First-principles data

CuCo2Ni [Pmm2]; PET-OMat-S (machine-learned potential); bulk modulus B: 189 GPa
La<sub>2</sub>Lu<sub>2</sub>N<sub>3</sub>F<sub>3</sub> [Pm], -2% (001) biaxial strain; GGA-PBEsol; average electron effective mass: 0.73 mₑ
Sc<sub>5</sub>Al<sub>2</sub>N<sub>7</sub> [C2/m], -1.5% (001) biaxial strain; GGA-PBEsol; calculated smallest valence-to-conduction band gap at the same k-point: 1.167 eV
W<sub>2</sub>Ta<sub>3</sub> [Fmmm], uniaxial strain ∥ [100]: -2%; GGA-PBEsol; near-Fermi-level density of states (DOS, window half-width ≈ 0.2 eV): 0.819 states/eV per atom; E<sub>strained</sub> − E<sub>unstrained</sub>: 5.692 meV/atom; uniaxial stress (tension positive): -5.169 GPa
Sr3Co2O5Cl2 [I4/mmm], +0.75% uniaxial strain along [110]; PBE+D3(BJ) (remark: doubtful); maximum local spin moment: 1.301 μB
CdZnSe<sub>2</sub> [R3m], (0001) biaxial strain, ε<sub>∥</sub> = +4.5%, ε<sub>⊥</sub> = 0; HSE06@PBE; calculated band-gap energy: 1.34 eV; vs lab value: unstrained CdZnSe2 (alloy, F-43m): band gap = 2.1 eV (experimental value quoted from Adachi's 2009 compilation)
wurtzite SiGe, +1% (0001) biaxial strain; GGA-PBEsol (remark: without LO-TO splitting); highest-frequency Γ mode without LO–TO splitting: 401 cm⁻¹; vs lab value: Si0.5Ge0.5 (diamond-type random alloy, Fd-3m): highest zone-centre phonon = 490 cm⁻¹ (film, 300 K, Raman scattering)
Sn3SiC4 [P-43m]; GW (G₀W₀@PBEsol); calculated smallest valence-to-conduction band gap at the same k-point: 2.249 eV
InGa3N3As [P3m1]; optB88-vdW; calculated band-gap energy: 0.00 eV
ScInGa<sub>2</sub>O<sub>6</sub> [R3]; GGA-PBE (remark: doubtful: it includes the strain energy of another functional's geometry); formation enthalpy: -2.11 eV/atom
AlIn [P-6m2]; GGA-PBEsol; average volume per atom: 21.3 Å³ per atom
W<sub>7</sub>Cr [C2/m]; r²SCAN; near-Fermi-level density of states (DOS, window half-width ≈ 0.2 eV): 0.451 states/eV per atom
GaAl2PAs2 [P3m1]; GGA-PBE; average electron effective mass: 0.09 mₑ
MoSiC<sub>2</sub> [P-4m2], +1% (001) biaxial strain; AM05; near-Fermi-level density of states (DOS, window half-width ≈ 0.2 eV): 0.660 states/eV per atom; mean Fermi speed: 3.962 10⁵ m/s; E<sub>strained</sub> − E<sub>unstrained</sub>: 2.093 meV/atom; ⟨σ<sub>∥</sub>⟩ (tension positive): 2.816 GPa
Ru<sub>2</sub>GeSi [P2<sub>1</sub>], uniaxial strain ∥ [010]: +1.5%; r²SCAN; average volume per atom: 13.7 Å³ per atom
ZrNiSi2 [Pmn21], +3% uniaxial strain along [001], other dimensions held; GGA-PBE; near-Fermi-level density of states (DOS, window half-width ≈ 0.2 eV): 0.330 states/eV per atom; E<sub>strained</sub> − E<sub>unstrained</sub>: 8.122 meV/atom; uniaxial stress (tension positive): 5.423 GPa
SiC (silicon carbide) [P3m1], +3% (10-10) biaxial strain; EDIP (force field); E<sub>strained</sub> − E<sub>unstrained</sub>: 27.26 meV/atom; ⟨σ<sub>∥</sub>⟩ (tension positive): 13.49 GPa
As<sub>4</sub>P<sub>3</sub>Br<sub>3</sub>, isolated sheet, uniaxial strain of +2.4% parallel to the shortest primitive vector, no Poisson relaxation; HSE06@PBE (remark: doubtful); electron affinity (EA): 4.43 eV
In<sub>2</sub>Ga<sub>3</sub>AlSb<sub>6</sub> [Pmm2], -2.4% (100) biaxial strain; GGA-PBEsol; average volume per atom: 29.8 Å³ per atom
cubic cadmium sulfide [F-43m], uniaxial strain ∥ [111]: +2%; GGA-PBE; lowest zone-centre optic mode frequency (negative when imaginary): 212.6 cm⁻¹
WTiP<sub>2</sub>Cl<sub>2</sub> [P-6m2], keeping the WCrP<sub>2</sub>Cl<sub>2</sub> lattice; LDA; near-Fermi-level density of states (DOS, window half-width ≈ 0.2 eV): 0.731 states/eV per atom
alpha-sodium disulfide; GGA-PBE; average volume per atom: 22.9 Å³ per atom; vs lab value: NaS (R-3m): volume = 26.23 Å³/atom (diffraction)
CoCu<sub>3</sub> [P-6m2]; optB88-vdW; near-Fermi-level density of states (DOS, window half-width ≈ 0.2 eV): 0.612 states/eV per atom; mean Fermi speed: 4.458 10⁵ m/s; near-E<sub>F</sub> spin polarization: -45.61 %; maximum local spin moment: 1.463 μB
ScSbO<sub>4</sub> [I-4]; GGA-PBEsol; calculated band-gap energy: 3.67 eV
InAl<sub>5</sub>N<sub>6</sub> [P3m1], keeping the InGa<sub>5</sub>N<sub>6</sub> lattice; r²SCAN; average electron effective mass: 0.34 mₑ
Zn<sub>2</sub>Ga<sub>3</sub>AlO<sub>8</sub> [R-3m], +0.75% (0001) biaxial strain; GGA-PBEsol; length of lattice vector a: 5.922 Å; unit-cell edge length c: 14.21 Å; ρ<sub>calc</sub>: 5.713 g/cc; average nearest-neighbor distance ⟨d<sub>NN</sub>⟩: 1.956 Å; d<sub>min</sub>(Zn–first shell): 1.964 Å; longest Zn–neighbour distance in the first coordination sphere: 1.983 Å
Ba<sub>2</sub>FeNbO<sub>6</sub> (barium iron niobate) [P4/mmm], (001) biaxial strain, ε<sub>∥</sub> = +3%, ε<sub>⊥</sub> = 0; GGA-PBE; near-Fermi-level density of states (DOS, window half-width ≈ 0.2 eV): 0.227 states/eV per atom; near-E<sub>F</sub> spin polarization: -57.48 %; maximum local spin moment: 3.652 μB; E<sub>strained</sub> − E<sub>unstrained</sub>: 24.57 meV/atom; ⟨σ<sub>∥</sub>⟩ (tension positive): 9.120 GPa
FeCoNi<sub>2</sub> [F-43m]; SevenNet-l3i5 (machine-learned potential); elastic modulus C<sub>11</sub>: 123.5 GPa; elastic modulus C<sub>12</sub>: 182.3 GPa; elastic modulus C<sub>44</sub>: 145.8 GPa
VPt2Se4Te2 [P-3m1]; vdW-DF-cx; total magnetic moment per atom: 0.16 μB/atom
Zr<sub>3</sub>C [P6<sub>3</sub>22]; SevenNet-l3i5 (machine-learned potential); elastic modulus C<sub>44</sub>: 37.32 GPa
CaF2 [Fm-3m]; PBE+D3(BJ); average volume per atom: 13.6 Å³ per atom; vs lab value: volume = 13.59 Å³/atom (diffraction)
HfTiO<sub>4</sub> (hafnium titanate) [Pmmm]; GGA-PBEsol; average volume per atom: 11.5 Å³ per atom